DFT results

monoclinic strontium magnesium zinc germanide SrMgZn2Ge2 [No. 12]
functional: DFT-LDA
DOS within ~0.4 eV of E_F: 0.181 states/eV per atom

cubic intermetallic Mo3Sn [No. 223], on the lattice of Mo3Al
functional: r2SCAN+rVV10
DOS within ~0.2 eV of E_F: 0.516 states/eV per atom

orthorhombic KRbAsOF5 [No. 44]
functional: r2SCAN+D4
static dielectric constant: 5.1

LaPtP [I41md]
functional: GGA-PBEsol
lowest zone-centre optic mode frequency (negative when imaginary): 73.28 cm^-1
phonon-limited basal-plane resistivity at 300 K: 69.73 uOhm cm
phonon resistivity ρ_ph parallel to c at T = 300 K: 157.5 uOhm cm
electron-phonon coupling constant λ: 0.494
electron mean free path λ (300 K): 3.198 nm

tetragonal intermetallic TaAu5 [No. 123]
functional: r2SCAN+SOC
E_form: -0.06 eV per atom

monoclinic yttrium boride YB2 [No. 12], on the lattice of YC2
functional: r2SCAN meta-GGA
DOS within ~0.2 eV of E_F: 0.302 states/eV per atom
directionally averaged bare plasma frequency: 4.203 eV
direction-averaged ρλ: 16.38 10⁻¹⁶ Ω m²

cubic intermetallic Ca3Cd [No. 221]
functional: HISS
remark: without LO-TO splitting
highest optical phonon frequency at Γ: 205 cm^-1

rhombohedral intermetallic Fe2Mn2Al [No. 166]
functional: PET-OMat-S (machine-learned potential)
polycrystalline shear modulus in the Voigt-Reuss-Hill approximation: 77.10 GPa
Young's modulus (Voigt–Reuss–Hill average): 197.6 GPa
C11: 301.3 GPa
C12: 85.42 GPa
C13: 65.75 GPa
C33: 319.4 GPa

trigonal K2RhO2F [No. 164]
functional: PET-OMat-S (machine-learned potential)
lowest zone-centre optic mode frequency (negative when imaginary): 94.54 cm^-1
lattice thermal conductivity (κ_xx + κ_yy + κ_zz)/3 at 300 K: 8.144 W m-1 K-1
lattice contribution to the thermal conductivity normal to the c axis at 300 K: 10.13 W m-1 K-1
lattice contribution to the c-axis thermal conductivity at 300 K: 4.163 W m-1 K-1
isotropic average of the lattice thermal conductivity tensor at 300 K in the absence of isotopic disorder: 8.226 W m-1 K-1

VNbMo4 [P-3m1]
functional: HSE06 hybrid DFT
calculated band gap E_g: 0.00 eV

rhombohedral intermetallic TaRh3 [No. 166]
functional: r2SCAN+SOC
V/N: 14.4 Å^3/atom
measured: TaRh3 (Pm-3m): volume 14.38 Å³/atom (diffraction)

rhombohedral InFeB2O6 [No. 148], +2% uniaxial strain along [11-20]
functional: GGA-PBEsol
remark: not the ground state
calculated band gap E_g: 0.68 eV

hexagonal Zr2N2Te [No. 194], at 10 GPa
functional: WC
DOS within ~0.2 eV of E_F: 0.095 states/eV per atom

cubic intermetallic Li3Sn [No. 225], at 3 GPa
functional: AM05
remark: without LO-TO splitting
highest optical phonon frequency at Γ: 425 cm^-1

Ta4Cr [R-3m]
functional: HSE03
lowest zone-centre optic mode frequency (negative when imaginary): 124.2 cm^-1

Na2GeBr3Cl [Amm2]
functional: revTPSS
calculated band gap E_g: 2.87 eV

monoclinic BaBiO3 [No. 12], -2% biaxial strain in the (001) plane
functional: r2SCAN meta-GGA
V/N: 16.2 Å^3/atom
measured: unstrained BaBiO3 (C2/m): volume 16.51 Å³/atom (diffraction)

rhombohedral In3GaSe3S [No. 160], +4.5% shear strain between [1-100] and [0001]
functional: rVV10
remark: doubtful: the gap is so narrow that the bands may be crossed or inverted
calculated band gap E_g: 0.04 eV

rhombohedral Mg4SSeTe2 [No. 160]
functional: HSE06 hybrid DFT
V/N: 28.9 Å^3/atom

rhombohedral indium aluminum nitride In2Al3N5 [No. 160], -1% biaxial strain in the (0001) plane
functional: r2SCAN meta-GGA
a-axis lattice constant: 3.224 angstrom
unit-cell parameter c: 40.70 angstrom
density ρ: 5.178 g cm⁻³
avg. NN distance r_NN: 1.924 angstrom
shortest In–neighbor distance in the first coordination shell: 2.082 angstrom
largest In–ligand distance in the first coordination shell: 2.174 angstrom

Ta2Sn2S7Se [P3m1]
functional: OFR2
DOS within ~0.4 eV of E_F: 0.314 states/eV per atom

orthorhombic Cd3ZnSe2Te2 [No. 38]
functional: PET-OMAD-S (machine-learned potential)
V/N: 29.6 Å^3/atom

monoclinic MgBe2SeS2 [No. 9], -2.4% uniaxial strain along [001]
functional: HSE06 hybrid DFT
lowest zone-centre optic mode frequency (negative when imaginary): 92.90 cm^-1

trigonal zirconium oxide Zr2O [No. 162]
functional: SevenNet-0 (machine-learned potential)
V/N: 16.5 Å^3/atom